First-principles data

With r2SCAN, we obtain for K₂SrPb₂Se₄ [C2/m] an average electron effective mass of 0.32 m_0. Calculations on TiCrRu₅Ir [Amm2] with PBEsol yield an average volume per atom of 13.4 A^3/atom. Calculations on AuSbSn [F4̄3m] with PBEsol (remark: doubtful) yield a density of electronic states g(E) within roughly 0.2 eV on either side of the Fermi level of 0.346 states/eV per atom. Measurements on unstrained BN (zinc blende (cubic), F-43m) find a highest zone-centre phonon of 1056 cm⁻¹ (Raman scattering). Calculations on boron nitride [F4̄3m] (uniaxially strained by +3.6% along [001], zero transverse strain) with HISS (remark: without LO-TO splitting) yield a highest phonon wavenumber at q = 0 (without LO–TO splitting) of 1073 cm^-1. With r2SCAN, we obtain for LiCaN [Pnma] a calculated bandgap energy of 1.90 eV. Calculations on CsRbH₂Br₄ [I422] with PET-OMat-S (machine-learned potential) yield a Voigt–Reuss–Hill shear modulus of 4.72 GPa, an isotropic Young's modulus in the Voigt–Reuss–Hill (VRH) scheme of 12.14 GPa, an elastic constant C11 of 15.60 GPa, an elastic constant C12 of 9.50 GPa, an elastic constant C13 of 5.21 GPa and an elastic constant C33 of 14.70 GPa. Calculations on B2NAs [P-4m2] (-1.6% uniaxial strain along [001]) with PBEsol yield an average volume per atom of 9.4 A^3/atom. With HSEsol, we obtain for AuSbO₄ [I4̄] a calculated bandgap energy of 3.28 eV. With HSE06, we obtain for Rb₂K₂Na₄SeS₃ [I4mm] a calculated bandgap energy of 3.27 eV. When unstrained Ni3Sn (P63/mmc) is measured, the volume is 12.89 Å³/atom (diffraction). Calculations on hexagonal Ni₃Sn (-1.6% equibiaxial strain in (101̄0)) with HSE06 yield an average volume per atom of 12.2 A^3/atom. As measured, SiO2 (I-42d) has a = 5.07, c = 7.17 Å (β-cristobalite). As measured, SiO2 (phase not stated) has a density of 2.66 g/cm³ (298 K). With HSE06, we obtain for beta-cristobalite silicon dioxide [I4̄2d] a lattice parameter a of 5.026 angstrom, a c of 7.329 angstrom, a density ρ of 2.155 g cm⁻³, a mean nearest-neighbour distance of 1.609 angstrom, a minimum distance from O to its nearest neighbors of 1.609 angstrom and a longest O bond length in the first coordination shell of 1.609 angstrom. In experiments on ZnTe (F-43m) at ambient pressure, the volume is 28.22 Å³/atom (diffraction). With WC, we obtain for ZnTe [F-43m] (at 2 GPa) an average volume per atom of 26.7 A^3/atom.